{"compound": "AlTiTaO6", "space_group": "P4_2nm, #102", "method": "DFT-r2SCAN", "formation energy [eV per atom]": -3.27}
{"compound": "La3Pd2NiSn3", "space_group": "P-62m, #189", "method": "DFT-r2SCAN", "formation energy [eV per atom]": -0.89}
{"compound": "Nb8Ta3AlMo4", "space_group": "Pm-3m, #221", "method": "PET-OMat-S (machine-learned potential)", "formation energy [eV per atom]": -0.06}
{"compound": "In2CoNiSb2", "space_group": "R3m, #160", "method": "rev-vdW-DF2", "remark": "doubtful: it includes the strain energy of another functional's geometry", "formation energy [eV per atom]": -0.09}
{"compound": "LiAgAl2S4", "space_group": "I-4, #82", "method": "rSCAN", "formation energy [eV per atom]": -1.22}
{"compound": "Hf3TiIn", "space_group": "Cmcm, #63", "method": "r2SCAN+SOC", "remark": "doubtful: it includes the strain energy of another functional's geometry", "formation energy [eV per atom]": -0.10}
{"compound": "Sc2AsSe", "space_group": "P6_3/mmc, #194", "method": "DFT-r2SCAN", "formation energy [eV per atom]": -1.79}
{"compound": "alpha-NaVO3", "space_group": "C2/c", "method": "DFT-r2SCAN", "formation energy [eV per atom]": -2.50, "experiment": "formation enthalpy = -1150 kJ/mol, or -2.38 eV/atom"}
{"compound": "Cs2PdTeO6", "space_group": "P-3m1", "method": "vdW-DF2", "remark": "doubtful: it includes the strain energy of another functional's geometry", "formation energy [eV per atom]": -1.22}
{"compound": "SrNi3O4", "space_group": "Pm-3n, #223", "method": "DFT-r2SCAN", "formation energy [eV per atom]": -1.48}
{"compound": "ZrSe2Br2", "space_group": "P-1, #2", "system": "ultrathin sheet, 1 layer", "method": "DFT-r2SCAN", "remark": "doubtful: it includes the strain energy of another functional's geometry", "formation energy [eV per atom]": -1.37}
{"compound": "Zr2Ag2InSn3", "space_group": "Fmmm, #69", "method": "DFT-r2SCAN", "formation energy [eV per atom]": -0.25}
{"compound": "In6GaN7", "space_group": "R-3, #148", "method": "DFT-PBEsol", "formation energy [eV per atom]": 0.15}
{"compound": "Cs4H2FBr", "space_group": "Pmmm", "method": "PET-MAD-S 1.6 (machine-learned potential)", "formation energy [eV per atom]": -1.34}
{"compound": "IrCu2Al4", "space_group": "Cmmm", "method": "DFT-PBEsol", "formation energy [eV per atom]": -0.48}
{"compound": "Ta2W9Mo", "space_group": "P-3m1, #164", "method": "PET-MAD-S 1.6 (machine-learned potential)", "formation energy [eV per atom]": -0.05}
{"compound": "Co3Ir3Cu2Al6", "space_group": "Pm, #6", "method": "DFT-r2SCAN", "remark": "doubtful", "formation energy [eV per atom]": -0.18}
{"compound": "ScNbC2", "space_group": "P6_3/mmc, #194", "method": "BLYP", "remark": "doubtful: it includes the strain energy of another functional's geometry", "formation energy [eV per atom]": -0.71}
{"compound": "LaPtAu3", "space_group": "Imm2, #44", "method": "DFT-PBEsol", "formation energy [eV per atom]": -0.53}
{"compound": "MnAlTe4", "space_group": "P2/m, #10", "system": "ultrathin sheet, 1 layer", "method": "rev-vdW-DF2", "formation energy [eV per atom]": -0.13}
{"compound": "BaSrCaPbSe4", "space_group": "P2/m, #10", "method": "PBEsol+D3(BJ)", "remark": "doubtful: it includes the strain energy of another functional's geometry", "formation energy [eV per atom]": -1.64}
{"compound": "CaAg2S2", "space_group": "P-3m1, #164", "method": "DFT-PBEsol", "formation energy [eV per atom]": -0.91}
{"compound": "CaZnGe", "space_group": "P-62m, #189", "method": "DFT (LDA)", "remark": "doubtful: it includes the strain energy of another functional's geometry", "formation energy [eV per atom]": -0.51}
{"compound": "Zr3Ti3GaBiSb", "space_group": "P-6, #174", "method": "MACE-MPA-0 (machine-learned potential)", "formation energy [eV per atom]": -0.50}
{"compound": "TaCoGe", "space_group": "P-43m, #215", "method": "DFT-HSE06", "remark": "doubtful: it includes the strain energy of another functional's geometry", "formation energy [eV per atom]": 0.04}
{"compound": "InSiTe3", "space_group": "P-31m, #162", "method": "r2SCAN+rVV10", "formation energy [eV per atom]": -0.29}
{"compound": "Y3Pd3Ag2", "space_group": "P63/mcm", "method": "BEEF-vdW", "remark": "doubtful: it includes the strain energy of another functional's geometry", "formation energy [eV per atom]": -0.58}
{"compound": "KScS2", "space_group": "R-3m, #166", "method": "DFT-PBEsol", "formation energy [eV per atom]": -1.82}
{"compound": "Be3ZnCd2Se3Te3", "space_group": "P31m, #157", "method": "MACE-MPA-0 (machine-learned potential)", "formation energy [eV per atom]": -0.53}
{"compound": "Ca6AuSb2", "space_group": "P-62m, #189", "method": "DFT-r2SCAN", "formation energy [eV per atom]": -0.91}
{"compound": "TaNb4V2N7", "space_group": "P-6m2, #187", "method": "DFT-PBEsol", "formation energy [eV per atom]": -1.29}
{"compound": "YTiCu3Pd3", "space_group": "Pm, #6", "method": "MS-PBEl", "remark": "doubtful: it includes the strain energy of another functional's geometry", "formation energy [eV per atom]": -0.45}